Calculated properties

We ran r²SCAN on Mo₂P₃ (space group #187) (+1.5% biaxial strain in the (0001) plane) and found that its a-axis length is 3.361 angstrom, its lattice parameter c is 8.137 angstrom, its crystallographic density Dx is 5.943 g/cm^3, its mean nearest-neighbor separation is 2.332 angstrom, its minimum first-shell distance around Mo is 2.414 angstrom and its longest Mo bond length in the first coordination shell is 2.480 angstrom.

We ran PET-OMAD-S (machine-learned potential) on Y₂SnS (space group #166) (on the lattice of Y2GeS) and found that its softest optical mode frequency at q = 0 (negative if unstable) is 155.7 1/cm.

When Si5C3Ge2 (space group I-4m2) (+1.6% biaxial strain in the (001) plane) is calculated with AM05, the DOS within ~0.2 eV of EF is 0.145 states/eV per atom.

We ran r²SCAN on α-SnS (space group #62) (-1.2% biaxial strain in the (010) plane) and found that its volume is 25.1 Å³ per atom. Measurements on unstrained SnS (Pnma) find a volume of 24.31 Å³/atom (diffraction).